Calculated properties

PbCd2SSe2 in P-3m1, +3.6% biaxial strain in the (0001) plane by DFT (PBE) -> strain energy per atom 16.79 meV atom⁻¹, average in-plane stress (tensile positive) 2.938 GPa
SnZrPb2O6 in P4/mmm, pressurized to 2.5 GPa by DFT (PBE) -> computed energy band gap 2.32 eV
rutile tin(IV) oxide in P4_2/mnm by DFT (PBEsol) -> atomic volume 12.1 Å³ per atom; vs experimental value: volume = 11.92 Å³/atom (diffraction)
Co4ZrSrGe4 in C2/m by DFT (PBEsol) -> unit cell dimension a 10.81 Å, length of lattice vector b 3.901 Å, lattice parameter c 7.790 Å, density 7.623 g cm⁻³, average nearest-neighbor distance 2.425 Å, angle between the a and c axes of the conventional cell 110.8 °